CdSnSeTe [Pm], cell parameters taken from SnZnSeTe by hybrid DFT (HSE06) (remark: doubtful) => calculated direct gap E$_{g}$,dir 0.920 eV
ordered FeSi$_{0.5}$Ge$_{0.5}$ [P4/mmm] by vdW-DF2 => average volume per atom 12 Å^3/atom
PtMoTe$_{4}$ [P$\bar{3}$m1] by RPA@PBEsol (remark: doubtful: it includes the strain energy of another functional's geometry) => ΔE$_{f}$ -0.2 eV/atom
SrPt4O8 [R-3m] by r2SCAN+rVV10 => ΔE$_{f}$ -0.8 eV/atom
NiMn$_{2}$CoFe$_{2}$ [P4mm] by DFT (r2SCAN) => net magnetic moment μ 2.6 μB/atom
RuNiLaGe$_{2}$ [I$\bar{4}$m2] by hybrid DFT (HSE06) => ΔE$_{f}$ -0.7 eV/atom
GaIn$_{2}$Y$_{2}$N$_{5}$ [R$\bar{3}$m], (10$\bar{1}$0) in-plane biaxial strain of -1.5% by hybrid DFT (HSE06) (remark: without LO-TO splitting) => highest phonon wavenumber at q = 0 (without LO–TO splitting) 628 cm-1
Al$_{2}$SrB$_{2}$O$_{7}$ [R32] by DFT (r2SCAN) => lowest zone-centre optic mode frequency (negative when imaginary) 25.65 cm-1
Ge$_{2}$N$_{2}$O [Cc] by DD-r2SCANH => calculated E$_{gap}$ 5.3 eV
Y3H3I2ClBr3 [Cm] by rVV10 => bulk modulus B$_{0}$ 29 GPa
ScPt2Sn [P63/mmc] by PET-OMat-S (machine-learned potential) => average volume per atom 19 Å^3/atom [observed: ScPt2Sn (Fm-3m): volume 17.28 Å³/atom (diffraction)]
SrAg2Te2 [I4/mmm] by DFT (r2SCAN) => direction-averaged hole mass m$_{h}$ (harmonic mean) 0.442 m_0